We ran DFT-r2SCAN on Sc2AuZn (No. 225) and found that its average volume per atom is 19 Å³/atom.

When La22GdThO32Cl8 (P4mm) is calculated with DFT-r2SCAN, the average volume per atom is 20 Å³/atom.

Measurements on Bi2O3 (P-421c) find a volume of 16.91 Å³/atom (diffraction). We ran r2SCAN+D4 on Bi2O3 (No. 11) and found that its average volume per atom is 17 Å³/atom.

We ran DFT-r2SCAN on ScAlSe3 (C2/m) and found that its average volume per atom is 24 Å³/atom.

When LaNi4Ru (Cmmm) is calculated with DFT-r2SCAN, the average volume per atom is 15 Å³/atom.

When Ni12Zn3Si (No. 229) is calculated with DFT-r2SCAN, the average volume per atom is 11 Å³/atom.

We ran r2SCAN+rVV10 on La4Bi2O (I4/mmm) and found that its average volume per atom is 30 Å³/atom.

When Ba2CaO2F2 (No. 139) is calculated with DFT-r2SCAN, the average volume per atom is 19 Å³/atom.

When CuBS2 (No. 36) is calculated with r2SCAN+rVV10, the average volume per atom is 17 Å³/atom.

We ran DFT-r2SCAN on La4PdGa12 (No. 229) and found that its average volume per atom is 21 Å³/atom.

We ran vdW-DF-cx on Ga3PSe2 (No. 160) and found that its average volume per atom is 23 Å³/atom.

Experiment gives Ba3Nb2O8 (R-3m) a volume of 17.29 Å³/atom (diffraction). When palmierite-type Ba3Nb2O8 (No. 166) is calculated with r2SCAN+rVV10, the average volume per atom is 17 Å³/atom.

We ran DFT-r2SCAN on Li2Ga2W3TeO16 (No. 3) and found that its average volume per atom is 11 Å³/atom.

When Ti3GaN (No. 221) is calculated with DFT-r2SCAN, the average volume per atom is 14 Å³/atom.

When Ir2Zn (No. 164) is calculated with r2SCAN+rVV10, the average volume per atom is 14 Å³/atom.

We ran DFT-r2SCAN on Sc5Ir3 (P4/ncc) and found that its average volume per atom is 19 Å³/atom.

We ran r2SCAN+rVV10 on RbAsSeS5 (No. 31) (spin-restricted) and found that its average volume per atom is 28 Å³/atom.

Measurements on LiInSn (F-43m) find a volume of 24.80 Å³/atom (diffraction). When half-Heusler LiInSn is calculated with DFT-r2SCAN, the average volume per atom is 25 Å³/atom.

We ran DFT-r2SCAN on Hf3Nb2Sb3 (No. 108) and found that its average volume per atom is 21 Å³/atom.

When Zn3P2 (P42/nmc) is measured, the volume is 18.59 Å³/atom (diffraction). We ran DFT-r2SCAN on α-Zn3P2 (No. 137) and found that its average volume per atom is 18 Å³/atom.

In the lab, In0.5Al0.5Cl2 (Pnma) shows a volume of 29.78 Å³/atom (298 K, diffraction). When ordered In0.5Al0.5Cl2 (No. 88) is calculated with DFT-r2SCAN, the average volume per atom is 29 Å³/atom.

We ran DFT-r2SCAN on Cu6Si (No. 63) and found that its average volume per atom is 12 Å³/atom.

In the lab, FeGe (P213) shows a volume of 12.89 Å³/atom (diffraction). When FeGe (No. 71) is calculated with DFT-r2SCAN, the average volume per atom is 14 Å³/atom.

When LiAlSi2C3 (No. 194) is calculated with DFT-r2SCAN, the average volume per atom is 11 Å³/atom.